NaErO2 (C2/c): theory against experiment

Volume
- calculated, PBE: 13.56 Å³/atom
- calculated, r2SCAN: 13.12 Å³/atom
- experiment: 13.45 Å³/atom (diffraction)
- experiment: 13.46 Å³/atom (diffraction)